First-principles data

crystal & space group & method & atomic volume [Å3/atom] & observed \\
\hline
LiSiS$_2$ & P2/m, No. 10 & HSE06 & 18.9 & - \\
CuCd2InSe4 & I-42m & r²SCAN+rVV10 & 26.2 & - \\
SrCa$_2$Mg & P4mm, No. 99 & r2SCAN & 40.4 & - \\
Ca$_3$Bi$_2$Te$_6$ & R$\bar{3}$m, No. 166 & HSE06 & 34.4 & - \\
CaLaHg$_6$ & P$\bar{6}$m2, No. 187 & r2SCAN & 25.4 & - \\
Cu5O2(AsO4)2 & P-1 & r²SCAN+U & 11.6 & - \\
rock-salt yttrium monoselenide & - & r2SCAN & 23.9 & volume 23.19 Å³/atom (diffraction) \\
HgTeSe$_2$ & P4$_2$/ncm, No. 138 & r²SCAN+rVV10 & 32.1 & - \\